Simulation summary

* hexagonal CdTe, at p = 2 GPa: Stillinger-Weber (force field) cell volume per atom 32.3 A^3/atom; vs experimental value: CdTe (F-43m) at ambient pressure: volume 34.01 Å³/atom (diffraction)